With DFT-PBEsol, we obtain for ScInS2 (R3m) a G_VRH of 29.34 GPa, a Hill Young's modulus EH of 74.16 GPa, a C11 of 92.39 GPa, a C12 of 28.69 GPa, a C13 of 28.44 GPa and a C33 of 117.4 GPa.

With DFT (r2SCAN), we obtain for L12 PtAu3 a volume of 17 Å3/atom.

Calculations on MgAu2GeS2Se2 (C2) with DFT-PBEsol yield a directionally averaged hole effective mass (harmonic mean) of 0.335 m_0, a G_VRH of 11.32 GPa, a Hill Young's modulus EH of 28.75 GPa, a Poisson's ratio (Voigt–Reuss–Hill average) of 0.270 and a polycrystalline longitudinal sound velocity of 2.376 km/s.

Calculations on Gd3GaC (Pm-3m, no. 221) with WC yield an average DOS within approximately ±0.2 eV of the Fermi level of 0.525 states/eV per atom, a spin polarization near the Fermi level of -17.13 % and a maximum local spin moment of 6.947 μB.

Calculations on Pd3Au (I4/mmm, no. 139) (-2.25% biaxial strain in the (100) plane) with HSE12 yield a calculated band gap of 0.0 eV.

Calculations on TaGeSb (P4/nmm, no. 129) with r2SCAN+rVV10 yield an E_f of -0.2 eV/atom.

Calculations on ScInNb2S8 (P2, no. 3) with HLE17 (remark: doubtful) yield a me* of 0.90 m_0.

Calculations on Zn3In2Te2 (R-3m, no. 166) with DFT-PBEsol yield a volume of 22 Å3/atom.

Calculations on Y2Co3Ge (R-3m) with DFT (r2SCAN) (remark: doubtful) yield a unit-cell parameter c of 11.69 angstrom.

With TASK, we obtain for ordered Sn0.25Ge0.75O (P1, no. 1) (+1.5% biaxial strain in the (001) plane) a calculated band gap of 2.6 eV.

With DFT (r2SCAN), we obtain for Ca2Ge3O8 (C2/m, no. 12) an E_f of -2.4 eV/atom.

Calculations on ordered Sc0.4In0.2Al0.4N (R-3m, no. 166) (-3.6% biaxial strain in the (0001) plane) with DFT (r2SCAN) yield a strain energy per atom of 50.58 meV atom⁻¹ and a mean in-plane stress σ∥ (positive = tensile) of -22.66 GPa.

Calculations on ZrVN (P3m1) with DFT-PBEsol yield a compression modulus of 198 GPa.

With PET-MAD-S 1.6 (machine-learned potential), we obtain for IrRhZnSi (F-43m, no. 216) an E_f of -0.6 eV/atom.

With hybrid DFT (HSE06), we obtain for ordered BeGe0.5Si0.5P2 (I-4, no. 82) a cell parameter a of 5.140 angstrom, a unit-cell parameter c of 10.28 angstrom, a volumetric mass density of 2.967 g/cm^3 and a mean nearest-neighbour (NN) spacing of 2.195 angstrom.

Calculations on WTi2C2Si (P63/mmc) with DFT-PBEsol yield a volume of 12 Å3/atom.

With DD-r2SCANH, we obtain for ordered Mg0.5Zn0.5S0.5Se0.5 (P6_3mc, no. 186) a calculated band gap of 3.7 eV.

Calculations on Ba2Pt2RhAuB4 (C222, no. 21) with DFT (r2SCAN) yield an average DOS within approximately ±0.2 eV of the Fermi level of 0.309 states/eV per atom.

Calculations on ordered Mg0.5Zn0.5Te (I-42d, no. 122) (+1% biaxial strain in the (110) plane, other dimensions held) with PET-OMAD-S (machine-learned potential) (remark: without LO-TO splitting) yield a highest-frequency Γ mode without LO–TO splitting of 247 cm-1.

With optB88-vdW, we obtain for NbMoN (P31m, no. 157) an E_f of -0.7 eV/atom.

With r2SCAN+SOC, we obtain for Nb3GaC2 (P63/mmc) a volume of 13 Å3/atom.

With DFT-PBEsol, we obtain for TaWMoP3 (Cm) a compression modulus of 235 GPa.

With DFT (r2SCAN), we obtain for ordered Al1.5In0.5S3 (Cm, no. 8) (+3% biaxial strain in the (001) plane) a volume of 27 Å3/atom.

Calculations on MgRuCoSi (F-43m, no. 216) with SCAN yield a volume of 12 Å3/atom.

With r2SCAN+rVV10, we obtain for CaC2 (calcium acetylide) (P4_2/mnm, no. 136) a volumetric mass density of 2.074 g/cm^3, a mean nearest-neighbour (NN) spacing of 1.661 angstrom, a cell parameter a of 4.394 angstrom, a unit-cell parameter c of 5.317 angstrom and a mean distance between the calcium site and the 2 closest atoms of 2.482 angstrom. In the lab, CaC2 (tetragonal, I4/mmm) shows a density of 2.22 g/cm³ (298 K).

With PET-MAD-S 1.6 (machine-learned potential), we obtain for MgCd5S2Te4 (P3m1, no. 156) a C44 of 10.48 GPa, a Poisson's ratio (Voigt–Reuss–Hill average) of 0.357, a polycrystalline longitudinal sound velocity of 3.438 km/s, a shear sound speed (polycrystalline) of 1.622 km/s and a Debye temperature ΘD from the average sound velocity of 172.3 K.

Calculations on Sr6Bi3IBr2 (C2/m, no. 12) with DFT-PBEsol yield a polycrystalline longitudinal sound velocity of 2.753 km/s, a shear sound speed (polycrystalline) of 1.564 km/s and a Debye temperature ΘD from the average sound velocity of 154.8 K.

Calculations on Sn2Ge5C (R3m) with PET-MAD-S 1.6 (machine-learned potential) yield a G_VRH of 13.03 GPa, a Hill Young's modulus EH of 35.54 GPa, a C11 of 93.03 GPa, a C12 of 29.85 GPa, a C13 of 22.31 GPa and a C33 of 64.54 GPa.

With DFT-PBEsol, we obtain for Al2Te2S (P1, no. 1) a G_VRH of 18.63 GPa, a Hill Young's modulus EH of 46.68 GPa, a highest Gamma-point phonon wavenumber of the calculated cell of 378.5 cm-1, an E_mix (ref. Al2Te3 and Al2S3, both Cc) of 36.45 meV atom⁻¹, a Poisson's ratio (Voigt–Reuss–Hill average) of 0.253 and a polycrystalline longitudinal sound velocity of 3.693 km/s.

With DFT (r2SCAN), we obtain for Ta3Mn (P4/mmm, no. 123) an average DOS within approximately ±0.2 eV of the Fermi level of 1.002 states/eV per atom, an average vF of 4.500 10⁵ m/s, a G_VRH of 51.45 GPa, a Hill Young's modulus EH of 143.0 GPa, a C11 of 272.6 GPa and a C12 of 208.8 GPa.

Calculations on epsilon-titanium(II) oxide with DFT (r2SCAN) yield a cell parameter a of 4.978 angstrom, a unit-cell parameter c of 2.868 angstrom, a volumetric mass density of 5.170 g/cm^3, a mean nearest-neighbour (NN) spacing of 2.008 angstrom, a minimum first-shell distance around Ti of 1.963 angstrom and a maximum distance from Ti to its first-shell neighbors of 2.097 angstrom. In experiments on TiO (P-62m), a = 4.994, c = 2.877 Å (single crystal, X-ray diffraction). In experiments on TiO (cubic NaCl type, Fm-3m), the density is 4.88 g/cm³.

With mBEEF, we obtain for beta-barium fluorozirconate (+1.5% biaxial strain in the (001) plane) a strain energy per atom of 2.133 meV atom⁻¹ and a mean in-plane stress σ∥ (positive = tensile) of 1.698 GPa.